compound  symmetry  method  average volume per atom [Å³ per atom]  experimental value
GaGe2NdO7  P21/c, monoclinic  DFT-r2SCAN  12.4  volume 12.31 Å³/atom (diffraction)
Mg17N24Ta8  C2/m, monoclinic  DFT-PBEsol  10.4  -
BaF6PbSn  P4/nmm, tetragonal  r²SCAN+U  17.4  -
CsO8TlW2  P-3, trigonal  r²SCAN+U  20.1  -
Be3LaN3  Pm-3n, cubic  DFT-r2SCAN  9.0  -
GeSi9  R3m, rhombohedral  HSE06+D3  19.8  -
N2SrTa  P4/nmm, tetragonal  DFT-r2SCAN  15.8  -
Cs2Pd9Pt4Rh2Te30  P-31m  r²SCAN+rVV10  26.5  -
BiCs2S4Y  P2/c, monoclinic  r²SCAN+rVV10  29.4  -
rutile magnesium difluoride  P42/mnm, tetragonal  DFT-r2SCAN  10.8  volume 10.88 Å³/atom (diffraction)
AgBeCuSiTe4  I-4, tetragonal  HSE06+D3  25.2  -
Ag4Mg8ZnAl3Te16  P-4m2  DFT-r2SCAN  32.2  -
F8PdSn  P-1, triclinic  r²SCAN+rVV10  12.8  -
Cu2S4SrTh  P2/m, monoclinic  DFT-r2SCAN  23.6  -
Bi3ClINaO3S  P21/m, monoclinic  r²SCAN+rVV10  20.8  -
Ba2BiCaO6  Fm-3m, cubic  r²SCAN+rVV10  16.0  -